C₁₈H₁₃AuFP [P1̄, triclinic] | r2SCAN+rVV10 | Au 5d orbital occupancy per atom 9.6 | VBM-referenced center of mass of the occupied Au 5d partial DOS -2.47 eV | C 2p orbital occupancy per atom 2.9 | VBM-referenced center of mass of the occupied C 2p partial DOS -4.74 eV | P 3p orbital occupancy per atom 2.7 | VBM-referenced center of mass of the occupied P 3p partial DOS -4.43 eV
Zn₃Sb₄O₆F₆ [I4̄3m, cubic] | GW (G0W0 from r2SCAN) | computed band gap 5.70 eV
Rb2LiMnCl5 [Cmc21] | r2SCAN+U+rVV10 | magnitude of e²qQ/h at the Mn site 14.8 MHz | highest nuclear quadrupole resonance frequency of manganese 4.17 MHz
intermetallic Ta₃Nb₁₃ [Amm2, orthorhombic] | r²SCAN | small-sphere absorption in water over the 400–700 nm range 14 μm²/μm³ | small-sphere absorption in water over the 700–1350 nm range 4.5 μm²/μm³
C5H12Cl2N4OZn [P-1] | r2SCAN with spin–orbit coupling | valence-band spin-splitting energy 0.00 meV | valence-band spin-splitting constant 0.00 eV Å | energy separation of the spin-split conduction bands 0.00 meV | spin-splitting coefficient αCB 0.00 eV Å
ScPd₂Ge (scandium palladium germanide) [Cmcm, orthorhombic] | r²SCAN | Vzz(Sc) 1.70 ×10²¹ V/m² | Sc-site field-gradient asymmetry parameter 0.78 | magnitude of e²qQ/h at the Sc site 9.04 MHz | highest nuclear quadrupole resonance frequency of scandium 1.81 MHz | Vzz(Pd) 6.06 ×10²¹ V/m² | Pd-site field-gradient asymmetry parameter 0.56
lanthanum orthoferrite (LaFeO₃) | HSE | magnitude of the largest Fe magnetic moment within atomic spheres 3.98 μ_B [expt.: ordered moment = 3.9 μB (orthorhombic perovskite, for Fe)]
HfZr4N [C2/c] | r²SCAN | Im ε_inter at ħω = 3 eV 13 | Im ε_inter at ħω = 5 eV 7.7
orthorhombic silver indium disulfide | r²SCAN | bulk modulus 58 GPa [expt.: AgInS2 (chalcopyrite, I-42d): bulk modulus = 54.1 GPa]
CrSnF₅ (chromium tin fluoride) [Immm, orthorhombic] | r2SCAN+U shifted to the HSE06 gap | refractive index along the a axis at 589 nm 1.71 | index of refraction along b at a wavelength of 589 nm 1.72 | refractive index along the c axis at 589 nm 1.82
intermetallic EuPdIn₂ [Cmcm, orthorhombic] | r2SCAN+U | average spin moment per Eu atom including induced moments 7.18 μ_B
Zr₆SnSb₂ (zirconium tin antimonide) [P6̄2m, hexagonal] | r²SCAN | avg. Im ε_inter for λ from 800 to 2500 nm 38
SrLaFeRuO₆ [Pc, monoclinic] | r2SCAN+U | single-crystal elastic constant C11 272 GPa | single-crystal elastic constant C12 141 GPa | single-crystal elastic constant C13 141 GPa | single-crystal elastic constant C22 250 GPa | single-crystal elastic constant C23 114 GPa | single-crystal elastic constant C33 291 GPa
Ba₁₀LaBi₉O₃₀ (barium lanthanum bismuth oxide) [P1̄, triclinic] | r²SCAN | Ba 5p orbital occupancy per atom 5.9 | VBM-referenced center of mass of the occupied Ba 5p partial DOS -11.93 eV | La 5d orbital occupancy per atom 1.3 | VBM-referenced center of mass of the occupied La 5d partial DOS -3.37 eV | La 4f orbital occupancy per atom 0.3 | VBM-referenced center of mass of the occupied La 4f partial DOS -2.41 eV
Ca₂BiAs₂ (calcium bismuth arsenide) [P4/mbm, tetragonal] | r2SCAN+rVV10 | shortest Ca–As bond length 2.96 angstrom | shortest Bi–As bond length 3.00 angstrom
intermetallic CaLa₂Mg₆ [P6/mmm, hexagonal] | r²SCAN | single-crystal elastic constant C11 77.2 GPa | single-crystal elastic constant C12 17.2 GPa | single-crystal elastic constant C13 15.3 GPa | single-crystal elastic constant C33 45.8 GPa | single-crystal elastic constant C44 14.4 GPa
AsSe2 [C2/m] | r2SCAN+rVV10 | avg. Bader vol. (As) 20.3 Å3 | avg. Bader vol. (Se) 27.1 Å3
Y₃Ru₂Ge₂ (yttrium ruthenium germanide) [Pbcm, orthorhombic] | r²SCAN | maximum ρλ over the transport axes 91.7 ×10⁻¹⁶ Ω m²
Ba3LuIr2O9 [P63/mmc] | HSE | computed band gap 0.00 eV
BiNi₂ScO₆ (bismuth nickel scandium oxide) [R3, rhombohedral] | r2SCAN+U | volume 11.4 Å³/atom
Cr2Rh6Pd [C2/m] | r²SCAN | Cr 3d orbital occupancy per atom 4.8 | DOS-weighted average of E − EF over occupied Cr 3d states -2.30 eV | Rh 4d orbital occupancy per atom 8.2 | DOS-weighted average of E − EF over occupied Rh 4d states -2.95 eV | Pd 4d orbital occupancy per atom 9.2 | DOS-weighted average of E − EF over occupied Pd 4d states -3.55 eV
Fe₃O₂(PO₄)₂ [P2₁/c, monoclinic] | HSE | computed smallest direct gap 2.11 eV
Ru₂InP (ruthenium indium phosphide) [Pmmn, orthorhombic] | r²SCAN | shear modulus μ 73.3 GPa | Young's modulus E 192 GPa | Poisson ratio 0.31 | theoretical density 9.07 g/cm³ | bulk modulus (K) 167 GPa | elastic anisotropy (universal index) 0.51
C₁₅H₂₂N₂ [P2₁, monoclinic] | r2SCAN+rVV10 | formation energy per atom -0.07 eV/atom